DFT results

formula, symmetry, case, functional, remark, computed band-gap energy [eV], expt.
HfSeS, P3m1, -, r2SCAN+D3(BJ), -, 1.03, -
Li2CoSnO4, P2/m, -, HSE06, -, 3.42, -
rhombohedral Ga₄N₂PAs, R3m, using the Al₄N₂PAs cell parameters, HISS, -, 0.00, -
tetragonal barium ruthenium arsenide (BaRuAs), P4/nmm, -, OFR2, -, 0.00, -
rhombohedral cadmium zinc indium oxide (CdZn₂In₂O₆), R3m, pressurized to 5 GPa, N12, -, 0.91, -
rhombohedral lithium beryllium phosphide (LiBeP), R3̄m, -, WC, -, 1.70, -
hexagonal close-packed Ni, -, strained +3% in shear between [11̄00] and [112̄0], PBEsol+DMFT, -, 0.00, "unstrained Ni (Fm-3m): band gap 0 eV (a metal, no gap)"
trigonal TlMgO₆I, P312, -, M08-SO, -, 4.90, -
rhombohedral cadmium aluminum fluoride (CdAlF₆), R3̄, -, HSE12s, -, 0.00, -
gamma′-AlNi₃, Pm3̄m, [001] axis strained uniaxially by +2%, HSE06, -, 0.00, "unstrained AlNi3 (Cu3Au type, Pm-3m): band gap 0 eV (a metal, no gap)"
tetragonal Hf₄C₃N, P4/mmm, -, HSE12, -, 0.00, -
rhombohedral CaSrNBr, R3̄m, -, DD-PBE0, -, 3.72, -
rhombohedral potassium rubidium bismuth fluoride (K₂RbBiF₆), R3, +1% isotropic strain within the (112̄0) plane, DD-RSH-CAM, -, 9.41, -
Ag2HgGeTe4, I-42m, "+1.5% biaxial strain in the (100) plane, other dimensions held", HSE06, -, 0.19, -
orthorhombic Li₄Rb₂PSb, Pmm2, -, HISS+SOC, -, 1.39, -
orthorhombic Al₂InB₂N₅, Imm2, [001] axis strained uniaxially by -1.5%, DSH, -, 4.26, -
Se, I4/mmm, -, MN12-SX, doubtful: the cell's symmetry or starting geometry may have kept it from a lower structure, 0.00, Se (P3121): band gap 1.79 eV
tetragonal Al₂SbAs, P4̄m2, superlattice period 1 + 1, LDA (VWN), -, 0.61, -
wurtzite GaN, P63mc, -1.2% uniaxial strain along [11-20], r²SCAN, -, 2.27, unstrained GaN (P63mc): band gap 3.4 eV (bulk)
rhombohedral potassium lithium bismuth oxide (KLi₆BiO₆), R3̄m, -, HSE06, -, 3.20, -
orthorhombic intermetallic BaYZn₄, Immm, using the CaYZn₄ cell parameters, LDA, -, 0.00, -
BaAg2SiSe4, I-42m, +1.5% biaxial strain in the (001) plane, PBEsol, -, 0.00, "unstrained BaAg2SiSe4 (tetragonal, I-42m): band gap 1.83 eV"
monoclinic Pt₂Ru₂TiHf₃Sb₄, C2, -, HSE06, -, 1.57, -
cubic potassium silver tin selenide (KAg₃SnSe₄), P4̄3m, -, evGW@r2SCAN, -, 2.39, -
monoclinic copper aluminum gallium sulfide (Cu₄AlGaS₆), Cm, +2.4% isotropic strain within the (001) plane, HISS, -, 0.00, -
monoclinic magnesium sulfide (MgS), C2/m, -, TASK, -, 5.09, -
monoclinic scandium telluride (Sc₂Te₃), C2/c, -, HSE06, -, 0.61, -
orthorhombic intermetallic Cs₂AuBi, Cmcm, -, HSE06, -, 1.29, -
1T-PtS₂, -, strained +1.12% in shear between [11̄00] and [0001], LDA, doubtful: it relaxed to a cell whose proportions differ from the given one's by over 8%, 0.00, unstrained PtS2 (P-3m1): band gap 0.95 eV
hexagonal intermetallic Mn₃Pb, P6₃/mmc, -, PBEsol, -, 0.00, -
monoclinic Al₃InN₃As, Pm, -, optB88-vdW, -, 0.00, -
orthorhombic Al₃As₂Bi, Imm2, using the Al₃As₂Sb cell parameters, N12, -, 0.55, -